hexagonal AuSrAs [P-6m2]
functional: HISS
calculated electronic band gap: 0.00 eV

tetragonal Al3CoPt2 [P4/mmm], uniaxial strain ε = -1.5% along [110]
functional: AM05
density of states within about 0.2 eV of the Fermi energy: 0.462 states/eV per atom

ZrSe2 [Pbca]
functional: PBEsol
calculated electronic band gap: 0.40 eV
measured: ZrSe2 (P-3m1): band gap = 1.18 eV

tetragonal MgTe (magnesium telluride) [P42/mnm]
functional: HSE06
calculated min. direct gap: 3.276 eV
measured: MgTe (F-43m): band gap = 3.5 eV (quoted in the Experimental column of Table 1)